{"formula": "CoPtTiW", "sg": "Pmmm", "case": "neutral vacant platinum site (Va_Pt), 32-atom cell", "xc": "HSE06", "electronic density of states near the Fermi level (within about 0.4 eV) [states/eV per atom]": 0.673}
{"formula": "PtAg8", "sg": "I4/mmm", "case": "Pd substituting for Ag (next to 10 Ag and 2 Pt), 1 in 24", "xc": "r2SCAN", "cell parameter a [Å]": 8.619, "c [Å]": 4.087, "⟨dNN⟩ (dopant site, 12-fold coordination) [Å]": 2.864, "relative variation of the volume per atom [%]": -0.603}
{"formula": "MoB-type BW(100) surface", "case": "4.7 Å film", "xc": "HSEsol", "computed bandgap [eV]": 0.00, "measured": "bulk BW (I41/amd): band gap 0 eV (a metal, no gap)"}
{"formula": "Co2CuPtNi3", "sg": "P-1", "xc": "MACE-MPA-0 (machine-learned potential)", "incompressibility [GPa]": 196}
{"formula": "LaNi3PdPt", "sg": "Imma", "xc": "MACE-MPA-0 (machine-learned potential)", "E_f [eV atom⁻¹]": -0.48}
{"formula": "Fe3SiZr2(10-10) surface", "sg": "P6_3/mmc", "case": "4.3 Å film", "xc": "r2SCAN", "net magnetic moment μ [μ_B/atom]": 0.91}
{"formula": "Cu8Ga6Ni(10-11) surface", "sg": "R-3", "case": "11.0 Å film", "xc": "HSE06", "E_vac − EF [eV]": 4.51}
{"formula": "AgBr3Cl3CsRu", "sg": "P1", "xc": "HSE06", "remark": "doubtful: it includes the strain energy of another functional's geometry", "energy relative to the composition-weighted average of CsAgRuCl6 and CsAgRuBr6 in their P312 forms [meV/atom]": -32.27}
{"formula": "211 MAX phase AlCV2", "case": "palladium-on-aluminum substitution (Pd_Al), 1 in 8", "xc": "PBEsol", "electronic density of states near the Fermi level (within about 0.4 eV) [states/eV per atom]": 0.579}
{"formula": "Ag3C4CuN4O4", "sg": "P-1", "xc": "rev-vdW-DF2", "remark": "doubtful", "lattice constant b [Å]": 6.890, "c [Å]": 6.937}
{"formula": "SnGe3", "sg": "C2/m", "case": "neutral Sn-on-Ge antisite (site 6 of 6), 32-atom cell, Sn-rich", "xc": "HSE06", "remark": "doubtful: it includes the strain energy of another functional's geometry", "E_f [eV]": 0.19}
{"formula": "S3Y2", "sg": "Pnma", "xc": "HSE06", "computed max. energy gap near EF [eV]": 1.428, "computed electronic gap between occupied and empty levels [eV]": 1.428, "measured": "S3Y2 (monoclinic, P21/m): band gap 2.58 eV"}
{"formula": "FeNb5", "sg": "P4/mmm", "case": "osmium-on-iron substitution (Os_Fe), 1 in 4", "xc": "PBEsol", "cell parameter a [Å]": 3.203, "c [Å]": 9.632, "⟨dNN⟩ (dopant site, 8-fold coordination) [Å]": 2.726, "relative variation of the volume per atom [%]": 0.983}
{"formula": "O4SiTi", "sg": "P6_3mc", "xc": "vdW-DF-C09", "remark": "doubtful: it includes the strain energy of another functional's geometry", "energy relative to the composition-weighted average of SiO2 and TiO2 in their P63/mmc forms [meV/atom]": -18.45}
{"formula": "CaMg3", "sg": "P63/mmc", "case": "(10-11) surface, 11.8 Å film", "xc": "PBEsol", "surface formation energy [J/m²]": 0.72}
{"formula": "Hf4N6TiZr", "sg": "P3", "case": "neutral vacant hafnium site (Va_Hf) (site 1 of 2), 36-atom cell, from the pure elements", "xc": "r2SCAN+SOC", "remark": "doubtful: it includes the strain energy of another functional's geometry", "E_f [eV]": 3.52}
{"formula": "CaRh3Sn2", "sg": "P6mm", "case": "lanthanum-on-calcium substitution (La_Ca), 1 in 6", "xc": "r2SCAN+rVV10+SOC", "electronic density of states near the Fermi level (within about 0.4 eV) [states/eV per atom]": 0.460}
{"formula": "FeNiRh4S8", "sg": "F-43m", "xc": "PBEsol", "threshold energy for strong absorption (10 per micrometer) [eV]": 0.286, "reflectivity at 589 nm [%]": 52.47, "refractive index at 589 nm": 3.316, "extinction coefficient κ (λ = 589 nm)": 3.046, "refractive index at 193 nm": 1.710, "extinction coefficient κ (λ = 193 nm)": 1.785}
{"formula": "thortveitite (Sc2Si2O7)", "sg": "C2/m", "xc": "r2SCAN", "E_f [eV atom⁻¹]": -3.48}
{"formula": "AlBaBiO6Pb", "sg": "F-43m", "xc": "HSE06", "theoretical density [g/cm^3]": 8.651, "mean nearest-neighbour (NN) spacing [Å]": 2.133, "cell parameter a [Å]": 8.038, "average distance from Ba to its 12 nearest neighbors [Å]": 2.843, "average distance from Pb to its 12 nearest neighbors [Å]": 2.843}
{"formula": "Cd3SSe2(10-10) surface", "sg": "P6_3mc", "case": "7.3 Å film", "xc": "PBEsol", "electron affinity (EA) [eV]": 4.37}
{"formula": "AlB2-type B2Mn", "case": "lutetium-on-manganese substitution (Lu_Mn), 1 in 8", "xc": "PBEsol", "electronic density of states near the Fermi level (within about 0.4 eV) [states/eV per atom]": 0.338, "DOS spin polarization near EF [%]": 0.37, "total magnetic moment per cell [μB]": 2.527, "largest local spin magnetic moment μ_spin [μB]": 2.141}
{"formula": "ordered Cs0.25Rb0.25K0.5SrBi", "sg": "I4mm", "xc": "PBEsol", "E_f [eV atom⁻¹]": -0.69}
{"formula": "Cl2CoS2(001) surface", "sg": "C2/m", "case": "13.9 Å film", "xc": "LDA", "E_vac − EF [eV]": 5.68}
{"formula": "CuFeO3", "sg": "R-3", "xc": "PET-OMat-S+D3(BJ) (machine-learned potential)", "remark": "not the ground state", "atomic volume [Å³/atom]": 10.0}
{"formula": "AlSb2Sr6(10-10) surface", "sg": "P-62m", "case": "7.5 Å film", "xc": "r2SCAN", "remark": "doubtful: it includes the strain energy of another functional's geometry", "surface formation energy [J/m²]": 0.43}
{"formula": "Bi2F2OS(110) surface", "sg": "Pmc2_1", "case": "6.9 Å film", "xc": "PBEsol", "computed minimum direct band gap [eV]": 2.547}
{"formula": "O2Ta(110) surface", "sg": "I4_1/a", "case": "10.2 Å film", "xc": "SG4", "electronic density of states near the Fermi level (within about 0.2 eV) [states/eV per atom]": 0.235}
{"formula": "Ca2ScIn3O8", "sg": "Cm", "xc": "r2SCAN", "electron effective mass [mₑ]": 0.37}
{"formula": "CuSb3Sr2Zn2", "sg": "P6_3/mmc", "case": "neutral zinc self-interstitial (Zn_i), 48-atom cell, from the pure elements", "xc": "PBEsol", "E_f [eV]": 1.14}
{"formula": "S3Se5Sn3Ti", "sg": "Pm", "case": "2D sheet, 1 layer", "xc": "PET-OMat-S+D3(BJ) (machine-learned potential)", "E_f [eV atom⁻¹]": -0.51}
{"formula": "HfNiSi", "sg": "R-3m", "xc": "r2SCAN0+SOC", "computed max. energy gap near EF [eV]": 1.151, "computed electronic gap between occupied and empty levels [eV]": 1.151}